Calculated properties

1. triclinic BiBaSe3 in P-1, Br_Se defect (5-fold site), 1 in 18: HSE computed max. energy gap near EF 0.903 eV, computed HOMO-LUMO gap 0.000 eV; vs measured: undoped BiBaSe3 (orthorhombic BiBaSe3 type, P212121): band gap = 0.9 eV (powder, 300 K, diffuse reflectance)
2. monoclinic Al2GaIn3Sb6 in P2, V_In⁰ defect (site 2 of 2), 24-atom cell: r²SCAN computed max. energy gap near EF 0.516 eV, computed HOMO-LUMO gap 0.000 eV
3. trigonal Bi2STeCl2 in P3m1, O_Cl defect (site 1 of 2), 1 in 8: B3LYP (remark: doubtful: a missing or small moment may come from starting with too little spin, or none) computed max. energy gap near EF 0.984 eV, net spin magnetisation per cell 0.000 Bohr magnetons, highest spin moment of any atom 0.000 Bohr magnetons
4. CdGa4O7 in C2/c, Ni substituting for Ga (site 2 of 2), 1 in 8: DD-RSH-CAM computed max. energy gap near EF 5.832 eV, computed HOMO-LUMO gap 5.832 eV, net spin magnetisation per cell 3 Bohr magnetons, highest spin moment of any atom 2.364 Bohr magnetons
5. Hf2S3Se, neutral Se vacancy (site 2 of 2) in a sheet, 36-atom cell: HSE computed max. energy gap near EF 2.012 eV
6. monoclinic AsSeCl in C2/m, V_Se⁰ defect, 36-atom cell: HSE06+D3(BJ) computed max. energy gap near EF 1.809 eV, computed HOMO-LUMO gap 1.809 eV
7. monoclinic Sn2Pb3S4Se in C2, Ge_Pb defect (site 3 of 3), 1 in 15: HSE (remark: doubtful: the cells may differ in a second way, such as a distortion that only some of them made, so their differences needn't come from the stated change) computed max. energy gap near EF 0.700 eV
8. Al5B2N7 in R3m, Si substituting for B (site 2 of 2), 12.5% Si: GGA-PBEsol computed max. energy gap near EF 2.488 eV, computed HOMO-LUMO gap 0.000 eV
9. wurtzite-derived beryllium silicon nitride, Te_Be defect, 1 in 8: HSE computed max. energy gap near EF 2.131 eV, computed HOMO-LUMO gap 2.131 eV
10. trigonal barium manganese niobate in P-3m1: HSE computed max. energy gap near EF 2.654 eV, computed HOMO-LUMO gap 2.654 eV, highest spin moment of any atom 4.552 Bohr magnetons; vs measured: ordered moment = 4.91 μB (for Mn, 1.5 K, neutron powder diffraction)
11. zinc-blende gallium(III) arsenide in F-43m: HSE computed max. energy gap near EF 1.372 eV, computed HOMO-LUMO gap 1.372 eV; vs measured: band gap = 1.43 eV (bulk)
12. rhombohedral ordered Cd0.4Zn0.6S0.2Se0.8 in R3m, In_Cd defect (next to 3 S and 1 Se), 1 in 8: HSE computed max. energy gap near EF 1.364 eV, computed HOMO-LUMO gap 0.000 eV
13. tetragonal GaNaGeO4 in I-4, V_Ge⁰ defect, 35-atom cell: GGA-PBEsol (remark: doubtful) computed max. energy gap near EF 1.317 eV
14. tetragonal Zn2CdSTe2 in I-4m2: M08-HX computed max. energy gap near EF 4.105 eV, computed HOMO-LUMO gap 4.105 eV
15. wolframite-type InVO4 in P2/c: vdW-DF-cx computed max. energy gap near EF 1.685 eV, computed HOMO-LUMO gap 1.685 eV
16. cubic cadmium sulphide in F-43m, Si_Cd defect, 1 in 16: HSE computed max. energy gap near EF 1.270 eV, computed HOMO-LUMO gap 1.083 eV; vs measured: undoped CdS (sphalerite, F-43m): band gap = 2.42 eV (298 K)
17. Se2S in P21, neutral Se vacancy (site 2 of 2), 48-atom cell: HSE06+D3(BJ) computed max. energy gap near EF 1.368 eV, computed HOMO-LUMO gap 1.368 eV
18. monoclinic Hf2CsBr9 in P2/c: TASK computed max. energy gap near EF 4.239 eV, computed HOMO-LUMO gap 4.239 eV
19. triclinic potassium hydrogen selenite in P-1, N_O defect (next to 1 H and 1 Se), 1 in 12: r2SCAN+D3(BJ)-ATM computed max. energy gap near EF 2.942 eV, computed HOMO-LUMO gap 1.418 eV
20. KScSeTe in R3m, neutral Te-on-Se antisite, 28-atom cell: GGA-PBEsol computed max. energy gap near EF 0.678 eV, computed HOMO-LUMO gap 0.678 eV
21. Ta2RuNiSi2 in R3m: DD-RSH-CAM computed max. energy gap near EF 1.032 eV, computed HOMO-LUMO gap 1.032 eV
22. Rb2Cu2ZrS4 in P-1, Ra substituting for Rb, 1 in 6: HSE computed max. energy gap near EF 0.739 eV, computed HOMO-LUMO gap 0.000 eV
23. tetragonal gadolinium molybdate in P-42_1m: HSE computed max. energy gap near EF 4.986 eV, computed HOMO-LUMO gap 4.986 eV, highest spin moment of any atom 6.926 Bohr magnetons
24. W2Mo2S5Te3 in Pm, neutral Te vacancy (site 2 of 3), 24-atom cell: HSE computed max. energy gap near EF 0.329 eV, computed HOMO-LUMO gap 0.329 eV
25. PbGaBO4 in Pnma, Si substituting for Ga, 1 in 4: GGA-PBEsol computed max. energy gap near EF 2.532 eV, computed HOMO-LUMO gap 0.000 eV
26. ZnAl2O4 spinel in Fd-3m, Se substituting for O, 1 in 16: HISS computed max. energy gap near EF 4.711 eV, computed HOMO-LUMO gap 4.711 eV
27. monoclinic ordered Cd0.125Zn0.875S0.75Te0.25 in Cm, Cd_i⁰ defect, 32-atom cell: HSE computed max. energy gap near EF 1.167 eV, computed HOMO-LUMO gap 1.167 eV
28. triclinic ordered Cd0.75Hg0.25S in P1, Br_S defect (site 8 of 8), 1 in 16: LDA computed max. energy gap near EF 0.374 eV, computed HOMO-LUMO gap 0.000 eV
29. monoclinic AlIn6P7 in C2: GGA-PBEsol (remark: doubtful: it relaxed to a cell whose proportions differ from the given one's by over 8%) computed max. energy gap near EF 0.900 eV, computed HOMO-LUMO gap 0.900 eV
30. orthorhombic ordered PbS0.2Se0.4Te0.4 in Fmm2: AM05 computed max. energy gap near EF 0.617 eV, computed HOMO-LUMO gap 0.617 eV
31. ZnBi2F12, neutral Bi vacancy in a sheet, 30-atom cell: GGA-PBEsol computed max. energy gap near EF 1.285 eV, computed HOMO-LUMO gap 0.082 eV
32. 2H-CuYO2: HSEsol computed max. energy gap near EF 3.926 eV, computed HOMO-LUMO gap 3.926 eV; vs measured: CuYO2 (phase not stated): optical gap = 3.5 eV